Ge$_2$SiSn (Pm), +1.5% (100) biaxial strain by GGA-PBE -> mean atomic volume 26.3 Å³/atom
YScInN3 (C2/m), at 4 GPa by WC -> CBM effective mass 0.39 m₀
ε-FeSi, -3% strain applied along the [001] axis by r²SCAN -> calculated energy band gap 0.24 eV [expt.: unstrained FeSi (P213): band gap = 0.06 eV (electrical transport)]
Cd$_2$I$_6$Pb (R3m) by PBE+D3(BJ) -> directional harmonic mean hole mass ⟨1/m$_h$*⟩⁻¹ 1.153 m₀
Mg2ZnCl6 (C2/m), -1% biaxial strain in the (001) plane by PBE+D3(BJ) -> lowest ω$_{opt}$(Γ) (< 0 if imaginary) 86.95 1/cm, one-third of the trace of the high-frequency dielectric tensor 3.115, direction-averaged n(0) 1.765
BaSrFeBiO6 (F-43m), +3.6% biaxial strain in the (001) plane by TPSS (remark: not the ground state) -> net spin moment 0.31 Bohr magnetons per atom
N$_4$Sn$_3$ (P31c) by HSE06@PBE -> calculated energy band gap 1.44 eV [expt.: N4Sn3 (Fd-3m): band gap = 1.6 eV (powder, soft X-ray absorption and emission spectroscopy)]
Co$_3$GaNbTa (P-6m2), -0.8% strain applied along the [0001] axis by PET-OMat-S (machine-learned potential) -> mean atomic volume 13.2 Å³/atom
WZ AlAs, +1.5% (0001) biaxial strain by PBE+D2 -> strain-induced change in total energy 5.001 meV atom⁻¹, half-trace of the in-plane stress tensor (compression negative) 2.332 GPa
CaMg$_2$Sb$_2$ (P-3m1), +0.5% strain applied along the [11-20] axis by PET-OMAD-S+D3(BJ) (machine-learned potential) -> strain-induced change in total energy 0.139 meV atom⁻¹, stress along the uniaxial loading direction (positive for tension) 0.346 GPa
Ba3InCoO6 (R-3c) by PBE+U -> maximum spin magnetic moment on a single atom 0.000 μ_B
GeMoSi$_5$Ta$_2$ (Cm) by r²SCAN -> electronic DOS in a window of about ±0.2 eV centered on the Fermi energy 0.221 states/eV per atom
CuHfN$_2$ (P3m1), -4.5% axial strain along [0001] at fixed cross-section by DFT-LDA -> calculated energy band gap 0.00 eV
TlTiV2F10 (Fdd2) by r²SCAN -> net spin moment 0.00 Bohr magnetons per atom
GeMoSi (I4mm) by DFT-LDA -> formation enthalpy -0.39 eV atom⁻¹
O$_8$ScTa$_2$Y (P2), -0.8% (001) biaxial strain by HSEsol -> calculated minimum direct band gap 5.790 eV
CaO$_6$PbZr$_2$ (Amm2), under 4 GPa by RPBE -> calculated minimum direct band gap 3.297 eV
C$_3$GePb$_4$ (P-43m) by r²SCAN -> ν (Hill average) 0.280, polycrystalline longitudinal elastic wave velocity v$_l$ 3.670 km s⁻¹, aggregate shear-wave velocity V$_S$ 2.030 km s⁻¹, elastic Debye temperature θ$_D$ 241.2 K
Ge$_6$SSe$_2$Te$_3$ (C2), +1% (001) biaxial strain by GLLB-SC -> calculated minimum direct band gap 0.546 eV
Ga3AlPAs3 (Amm2), +1.6% uniaxial strain along [010], other dimensions held by GLLB-SC -> CBM effective mass 0.07 m₀
NbSi$_8$TiV$_2$ (Pmm2), +2% (001) biaxial strain by PET-OMat-S (machine-learned potential) -> strain-induced change in total energy 10.52 meV atom⁻¹, half-trace of the in-plane stress tensor (compression negative) 5.894 GPa
cristobalite-like GeSe$_2$ (I-42d), -2.4% strain applied along the [100] axis by HSE -> calculated energy band gap 2.06 eV [expt.: unstrained GeSe2 (amorphous): optical gap = 2.24 eV (298 K, approximate)]
AgCuO$_4$ (Amm2), under 5 GPa by GGA-PBE -> mean atomic volume 10.3 Å³/atom
Cs$_2$O (R-3m) by GGA-PBE -> CBM effective mass 0.39 m₀
α-N$_4$Si$_3$, (0001) biaxial strain, ε$_∥$ = -2.25%, ε$_⊥$ = 0 by HSE06@PBE -> calculated energy band gap 6.44 eV [expt.: unstrained N4Si3 (P31c): optical gap = 5.6 eV (powder, diffuse reflectance edge)]
Be2MgZn2O5 (Cm), +1.5% biaxial strain in the (001) plane by GGA-PBEsol -> calculated energy band gap 2.29 eV
BiKO$_6$Zr$_2$ (C2/m) by r²SCAN+D3(BJ) -> mean atomic volume 18.1 Å³/atom
AlBiO$_2$Te (I4mm) by SevenNet-l3i5 (machine-learned potential) -> elastic tensor component C$_{11}$ 136.8 GPa, elastic tensor component C$_{12}$ 54.64 GPa, elastic tensor component C$_{13}$ 5.25 GPa, elastic tensor component C$_{33}$ 8.86 GPa, elastic tensor component C$_{44}$ -2.58 GPa
Nb$_2$W$_3$ (Fmmm) by GGA-PBEsol -> electronic DOS in a window of about ±0.2 eV centered on the Fermi energy 0.513 states/eV per atom
CSi$_3$ (C2/m) by GGA-PBEsol -> mean atomic volume 14.6 Å³/atom
Ti2W5 (Fmmm), -1% uniaxial strain along [100] by PET-OMAD-S (machine-learned potential) -> mean atomic volume 15.6 Å³/atom
AlGa$_2$Sb$_3$ (P3m1), ordered P3m1 structure with 17% unlike-atom pairs by PBE+D4 -> formation enthalpy -0.09 eV atom⁻¹